* B2 IrAl (space group Pm-3m): DFT (r2SCAN) energy of formation -1.04 eV per atom [measured: formation enthalpy -0.961 eV per atom (give or take 0.018, by direct synthesis calorimetry)]
* (021) Rb$_{2}$Sb$_{3}$Te$_{6}$ surface (space group C2/m): r2SCAN+rVV10 surface energy 0.24 J/m²
* NbZr$_{2}$C$_{3}$ (space group Pnma): DFT (r2SCAN) shear modulus 192 GPa, Young's modulus 461 GPa
* PbFCl-type neodymium oxychloride: DFT (r2SCAN) density 5.82 g/cm³, energy above competing phases -190 meV/atom
* MgCdZn2Se4 (space group I-42m): DFT (r2SCAN) volume 25.0 Å³ per atom
* (10$\bar{1}$2) hcp thulium surface: r2SCAN+rVV10 work function 3.10 eV [measured: Tm (hcp, P63/mmc): work function 3.12 eV (thermionic)]
* KLa2NbO6 (space group C2/m): DFT (r2SCAN) lattice thermal conductivity along a at 300 K by the Boltzmann equation in r2SCAN 3.94 W/(m K), lattice thermal conductivity along b at 300 K by the Boltzmann equation in r2SCAN 4.59 W/(m K), lattice thermal conductivity along c at 300 K by the Boltzmann equation in r2SCAN 3.11 W/(m K), free path beyond which half of the heat is carried at 300 K by the Boltzmann equation in r2SCAN 33.3 nm, mean lattice thermal conductivity with one isotope of each element at 300 K by the Boltzmann equation in r2SCAN 3.85 W/(m K), share of the heat-carrying phonons' scattering that is by four-phonon collisions at 300 K by the Boltzmann equation in r2SCAN 4.3 %
* (10$\bar{1}$0) silicon pyrophosphate surface (space group P6$_{3}$/m): DFT (r2SCAN) ionization potential 9.48 eV
* TiGeO4 (space group I41md): hybrid DFT (HSE06) calculated band gap 3.20 eV
* (103) Zr$_{2}$BiO$_{2}$ surface (space group I4/mmm): r2SCAN+rVV10 work function 3.58 eV
* Nb$_{2}$SrBa$_{3}$O$_{9}$ (space group P$\bar{3}$m1): r2SCAN, of the electrons alone, at long wavelengths birefringence 0.082, refractive index 2.057
* yttrium palladium borocarbide (space group I4/mmm): DFT (r2SCAN) volume 12.7 Å³ per atom
* RbGd2CuS4 (space group Cmcm), temperature: 300, mass of: Cu, mass: 127.1: Boltzmann equation in the hybrid HSE06, with Cu's mass set to 127.1 (remark: without scattering by spins) mean lattice thermal conductivity at 300 K by the Boltzmann equation in HSE06, with one element's mass changed 2.43 W/(m K), lattice thermal conductivity in its best direction at 300 K by the Boltzmann equation in HSE06, with one element's mass changed 3.38 W/(m K), lattice thermal conductivity in its worst direction at 300 K by the Boltzmann equation in HSE06, with one element's mass changed 1.79 W/(m K), ratio of the best direction's lattice thermal conductivity to the worst's at 300 K by the Boltzmann equation in HSE06, with one element's mass changed 1.89, mean lattice thermal conductivity with one isotope of each element at 300 K by the Boltzmann equation in HSE06, with one element's mass changed 2.45 W/(m K), lattice thermal conductivity along a at 300 K by the Boltzmann equation in HSE06, with one element's mass changed 3.38 W/(m K)
* LaBi7Ti6O24 (space group P1): r2SCAN with independent particles and HSE06's gap, where absorption reaches 1 per μm (remark: by direct transitions alone, 0.46 eV above the indirect gap) photon energy at which absorption reaches 1 per μm 4.29 eV
* InCuSeS (space group I2$_{1}$2$_{1}$2$_{1}$), temperature: 300: hybrid DFT (HSE06) lattice thermal conductivity along c at 300 K by the Boltzmann equation in HSE06 5.74 W/(m K)
* (10$\bar{1}$2) Bi$_{2}$Nd$_{3}$Se surface (space group P$\bar{3}$m1): r2SCAN+rVV10 surface energy 0.65 J/m²